Simulation summary

KLi₃PbO₄ in P-1 by r2SCAN, Reuss's bound at 300 K => r2SCAN Reuss-averaged bulk modulus at room temperature 60.2 GPa
ScPdZn in Cmcm by r2SCAN, Reuss's bound at 300 K => r2SCAN Reuss-averaged bulk modulus at room temperature 108.0 GPa
Ga2S3 in R-3c by r2SCAN, Reuss's bound at 300 K => r2SCAN Reuss-averaged bulk modulus at room temperature 92.3 GPa; vs expt.: Ga2S3 (Cc): bulk modulus = 47 GPa (powder, high-pressure X-ray diffraction)
Hf2ZrSi2 in P4/mbm by r2SCAN, Reuss's bound at 300 K => r2SCAN Reuss-averaged bulk modulus at room temperature 139.3 GPa